Simulation summary

formula; symmetry; system; functional; remark; top optical phonon [cm-1]; measured
Ca4N6NbTa; C2; -; PBEsol; without LO-TO splitting; 760; -
LiO; P42/mnm; -; PBEsol; without LO-TO splitting; 880; LiO (P63/mmc): highest zone-centre phonon = 788 cm⁻¹ (powder, Raman)
Br2CdI2Pb; C2/m; +1.12% [010]/[001] shear strain; LDA; without LO-TO splitting; 142; -
Al2N3Sc; I-4m2; -; WC; without LO-TO splitting; 746; -
Sr6Bi3IBr2; C2/m; +4.5% biaxial strain in the (001) plane, other dimensions held; PBEsol; without LO-TO splitting; 120; -
O8PbS2Sr; P-3m1; in the unit cell of SrCaS2O8; MACE-MPA-0 (machine-learned potential); without LO-TO splitting; 1127; -
Y2O3; Pbcn; -; PBEsol; without LO-TO splitting; 565; Y2O3 (Ia-3): highest zone-centre phonon = 592 cm⁻¹ (powder, Raman)
Ba2O6YZr; C2/m; -2.4% (001) biaxial strain; MACE-MPA-0 (machine-learned potential); without LO-TO splitting; 683; -
GaNaO8Se2; C2/m; -; r2SCAN; without LO-TO splitting; 992; -
Ge4HfV4W2Zr; I4mm; -; PET-OMat-S (machine-learned potential); without LO-TO splitting; 310; -
CdClSb; P2_1/m; -; rVV10; without LO-TO splitting; 192; -
NbSiW; Fmmm; -; PET-OMat-S (machine-learned potential); without LO-TO splitting; 445; -